{"compound": "Cd3AlGa2Bi3Te3", "space_group": "Cm", "system": "Cm order with 67% unlike pairs", "method": "r²SCAN+D4", "atomic volume [Å³/atom]": 33}
{"compound": "GeO6Pd2", "space_group": "C2/m", "method": "r²SCAN+D3(BJ)", "effective mass of electrons [m₀]": 0.97}
{"compound": "C5Si2Ta2Ti", "space_group": "P3m1", "system": "ordering with P3m1 symmetry, 20% of pairs unlike", "method": "r²SCAN", "density of states within about 0.4 eV of the Fermi energy [states/eV per atom]": 0.309}
{"compound": "PbPt6Ta", "space_group": "Amm2", "system": "biaxially strained by +1% in the (100) plane", "method": "HSE12", "density of states within about 0.4 eV of the Fermi energy [states/eV per atom]": 0.324}
{"compound": "AlIn2N3", "space_group": "P3m1", "system": "uniaxial strain ε = +1.5% along [0001]", "method": "r²SCAN", "mh* (harmonic average over directions) [m₀]": 0.326}
{"compound": "GeIrSr2", "space_group": "R3m", "method": "r²SCAN", "atomic volume [Å³/atom]": 33}
{"compound": "Ge4Li2O9", "space_group": "Pca21", "observed": "volume 11.36 Å³/atom (90 K, diffraction)", "method": "HISS", "atomic volume [Å³/atom]": 11}
{"compound": "CoMoPt2", "space_group": "Pmm2", "system": "AFM ↑↑↓↓", "method": "PBEsol", "total magnetic moment per atom [μB per atom]": 0.0}